trigonal Ba3Mg4Cd2As6 (P31m, no. 157)
functional: r2SCAN
volume per atom: 27 Å3/atom

tetragonal RbIn4Br5 (P4/mmm, no. 123)
functional: r2SCAN
volume per atom: 32 Å3/atom

LaPd3Ga2 (P6/mmm)
functional: r2SCAN
volume per atom: 18 Å3/atom

orthorhombic K3VTe2S2 (Fmm2, no. 42)
functional: r²SCAN+rVV10
volume per atom: 33 Å3/atom

B1 lanthanum nitride
functional: r²SCAN+rVV10
volume per atom: 18 Å3/atom
observed: volume 18.62 Å³/atom (diffraction)

orthorhombic TaRh2B2 (Imm2, no. 44)
functional: r2SCAN
volume per atom: 11 Å3/atom

Na2BaWO5 (Imm2)
functional: r2SCAN
volume per atom: 14 Å3/atom

rhombohedral Pb3Bi2 (R-3m, no. 166)
functional: r²SCAN+rVV10
volume per atom: 31 Å3/atom

trigonal Cs3Bi2Cl9 (cesium nonachlorodibismuthate) (P-3m1, no. 164)
functional: r²SCAN+rVV10
volume per atom: 33 Å3/atom

trigonal BaGaSnH (P3m1, no. 156)
functional: r²SCAN+rVV10
volume per atom: 24 Å3/atom

orthorhombic LaRh2Si (Cmcm, no. 63)
functional: r2SCAN
volume per atom: 19 Å3/atom

monoclinic BiTaO4 (bismuth tantalate) (P2/c, no. 13)
functional: r²SCAN+rVV10
volume per atom: 13 Å3/atom
observed: BiTaO4 (Pnna): volume 13.72 Å³/atom (diffraction)

Ag5Ge (R32)
functional: r2SCAN
volume per atom: 17 Å3/atom

rhombohedral RbMgI3 (rubidium magnesium iodide) (R-3, no. 148)
functional: r²SCAN+rVV10
volume per atom: 42 Å3/atom

cubic RhSbTe (P2_13, no. 198)
functional: r2SCAN
volume per atom: 22 Å3/atom

ZnNH (P4/nmm)
functional: rev-vdW-DF2
volume per atom: 10 Å3/atom